Within WC, ScCuNiSn (F4̄3m) is found to have a volume of 15.2 A^3/atom.

Within HSE06, KRbCdSnCl₆ (R3) is found to have a volume of 30.5 A^3/atom.

α-VIr (Cmmm) was studied in r2SCAN, where its volume equals 13.6 A^3/atom. Experiment gives it a volume of 13.67 Å³/atom (diffraction).

Mo₂RuAl₃ (P6₃/mmc) was studied in PBEsol, where its volume equals 14.3 A^3/atom.

Within r2SCAN, Zr₂NiAs₄ (P4̄m2) is found to have a volume of 17.9 A^3/atom.

TiPt₂S₃Se₃ (Cm) (-2.25% biaxial strain in the (001) plane) was studied in rVV10, where its volume equals 20.8 A^3/atom.

PdAu₂Sn₄ (R3̄m) (+3% uniaxial strain along [0001]) was studied in HSE06, where its volume equals 23.2 A^3/atom.

NiInSn (Ima2) was studied in HSE06, where its volume equals 18.4 A^3/atom.